Calculated properties

Ca2IrCuC (P4/mmm)
functional: DFT-PBEsol
DOS near E_F (about ±0.2 eV): 0.353 states/eV per atom
Hill-averaged shear modulus G_H: 44.77 GPa
modulus of elasticity (Hill average): 113.9 GPa
elastic stiffness coefficient c11: 138.2 GPa
elastic stiffness coefficient c12: 14.43 GPa
elastic stiffness coefficient c13: 26.14 GPa

CsCl-type RhIn
functional: HSE03
DOS near E_F (about ±0.2 eV): 0.510 states/eV per atom
Fermi velocity averaged over the Fermi surface: 4.609 10⁵ m/s

Li5CuO2Te (P4/mmm)
functional: DFT-HSE06
calculated direct band gap: 2.283 eV

ordered Sn0.625Si0.375 (Pm)
functional: DFT-PBEsol
enthalpy of formation: 0.14 eV/atom

MgMo2Au3 (P4/mmm)
functional: DFT-PBEsol
remark: without LO-TO splitting
maximum zone-center phonon frequency (no LO-TO splitting): 260 cm-1

Fr2AgGaF6 (Fm-3m), under biaxial strain of -1.5% in the (111) plane
functional: HSE03
calculated direct band gap: 4.553 eV
energy difference ΔE with respect to the unstrained lattice: 1.792 meV/atom
mean in-plane stress σ_∥ (positive = tensile): -1.061 GPa

LiH (R3m), under biaxial strain of -3% in the (0001) plane
functional: DFT-HSE06
volume: 7.6 Å³ per atom
experiment: unstrained LiH (Fm-3m): volume 8.45 Å³/atom (diffraction)

GaNbO4 (F-43m)
functional: BEEF-vdW
volume: 25.7 Å³ per atom
experiment: GaNbO4 (C2): volume 12.59 Å³/atom (diffraction)